{"formula": "rhombohedral Mn2Ni3", "sg": "R-3m", "xc": "MS-PBEl", "remark": "doubtful", "magnetic moment [Bohr magnetons per atom]": 0.86}
{"formula": "cubic RuPtCuAl", "sg": "F-43m", "xc": "MVS", "remark": "doubtful", "magnetic moment [Bohr magnetons per atom]": 0.26}
{"formula": "trigonal Ba3MnSb2O6", "sg": "P-3m1", "case": "at 9 GPa", "xc": "HLE17", "magnetic moment [Bohr magnetons per atom]": 0.37}
{"formula": "tetragonal Cu2ZnVS4", "sg": "I-42m", "case": "with the lattice vectors of Cu2ZnSnS4", "xc": "r2SCAN", "magnetic moment [Bohr magnetons per atom]": 0.12}
{"formula": "tetragonal ordered MgHf0.5Zr0.5CoGa", "sg": "P-4m2", "case": "with the lattice vectors of Mg2HfZrRh2Ga2", "xc": "r2SCAN", "magnetic moment [Bohr magnetons per atom]": 0.35}
{"formula": "FeNi7B4", "sg": "Cmm2", "xc": "LDA (VWN)", "magnetic moment [Bohr magnetons per atom]": 0.14}
{"formula": "MnNi4Ge6", "sg": "I-42m", "xc": "r2SCAN", "magnetic moment [Bohr magnetons per atom]": 0.40}
{"formula": "tetragonal LaMnC2", "sg": "P4_1", "xc": "optPBE-vdW", "magnetic moment [Bohr magnetons per atom]": 0.52}
{"formula": "tetragonal MnNi6Al", "sg": "P4/mmm", "xc": "PBEsol", "magnetic moment [Bohr magnetons per atom]": 0.62, "experimental value": "Mn0.5Al0.5Ni3 (alloy, Pm-3m): saturation moment per atom 0.465 μB (Spontaneous magnetisation extrapolated to 0 K)"}
{"formula": "triclinic Fe3As2O8", "sg": "P-1", "case": "(001)-plane biaxial strain: -1%", "xc": "r2SCAN", "magnetic moment [Bohr magnetons per atom]": 0.92}
{"formula": "monoclinic ordered MnAl1.5Ga1.5", "sg": "P2/m", "xc": "PBEsol", "magnetic moment [Bohr magnetons per atom]": 0.44}
{"formula": "orthorhombic Co6AgAl2", "sg": "Fmmm", "xc": "HSE06", "remark": "doubtful: it relaxed to a cell whose proportions differ from the given one's by over 8%", "magnetic moment [Bohr magnetons per atom]": 1.22}
{"formula": "tetragonal YFe2Ge2", "sg": "I4/mmm", "xc": "MGGAC", "magnetic moment [Bohr magnetons per atom]": 1.08}
{"formula": "tetragonal Fe2SbO", "sg": "I4_1/amd", "case": "with the lattice vectors of Fe2BiO", "xc": "PBEsol", "magnetic moment [Bohr magnetons per atom]": 0.00}
{"formula": "tetragonal CoNiCu3Al5", "sg": "P4mm", "xc": "MS-B86bl", "magnetic moment [Bohr magnetons per atom]": 0.07}
{"formula": "orthorhombic Fe4PtNi", "sg": "Cmmm", "case": "(001)-plane biaxial strain: +0.8%", "xc": "MVS", "magnetic moment [Bohr magnetons per atom]": 2.09}
{"formula": "rhombohedral Nb4W2CoNi", "sg": "R-3m", "xc": "optPBE-vdW", "magnetic moment [Bohr magnetons per atom]": 0.10}
{"formula": "CaFeIrGe2", "sg": "I-4m2", "xc": "HISS", "magnetic moment [Bohr magnetons per atom]": 0.67}
{"formula": "Ce3Pt4Ge2Si2", "sg": "Immm", "case": "at 6 GPa", "xc": "MS-B86bl", "magnetic moment [Bohr magnetons per atom]": 0.09}
{"formula": "trigonal Tm2O2Se", "sg": "P-3m1", "case": "with the lattice vectors of Tm2O2S", "xc": "PBEsol", "magnetic moment [Bohr magnetons per atom]": 0.78}
{"formula": "NpSn3", "sg": "Pm-3m", "xc": "HISS", "magnetic moment [Bohr magnetons per atom]": 0.00}
{"formula": "hexagonal PrNi5", "sg": "P6/mmm", "case": "+2.4% equibiaxial strain in (0001), other strain components zero", "xc": "MGGAC", "remark": "doubtful", "magnetic moment [Bohr magnetons per atom]": 0.65}
{"formula": "cubic Cr2AgS4", "sg": "Fd-3m", "case": "two-up, two-down spin sequence", "xc": "PBEsol", "magnetic moment [Bohr magnetons per atom]": 0.00}
{"formula": "Ru2Mn", "sg": "P-3m1", "xc": "HSE06", "remark": "not the ground state", "magnetic moment [Bohr magnetons per atom]": 1.18}